* SnPb2S3 in No. 71, (001) biaxial strain, ε∥ = +4.5%, ε⊥ = 0: DFT-HSE06 calculated band gap 0.44 eV
* ordered Si2.5Ge0.5N4 in No. 6, (001) biaxial strain, ε∥ = +1.5%, ε⊥ = 0: HSE06@PBE calculated band gap 5.12 eV
* ZnSiN2 in No. 160: HSE06@PBE calculated band gap 2.20 eV
* ordered Sn0.2Ge0.4Si0.4 in No. 160: DFT-PBE calculated band gap 0.00 eV
* HfZrTi2O8 in I-4, -1.2% biaxial strain in the (001) plane: DFT (LDA) calculated band gap 3.09 eV
* elpasolite Cs2LiYCl6 in Fm-3m, +1% uniaxial strain along [110]: GLLB-SC calculated band gap 8.44 eV; vs measured: unstrained Cs2LiYCl6 (Fm-3m): band gap = 7.5 eV (estimate from optical spectroscopy)
* TiO2 in No. 137: GW (G0W0 from LDA) calculated band gap 3.90 eV; vs measured: TiO2 (phase not stated): band gap = 3.0 eV (bulk)
* Ti2VCN2 in No. 164, [0001] axis strained uniaxially by -0.8%: DFT-PBE (remark: doubtful) calculated band gap 0.00 eV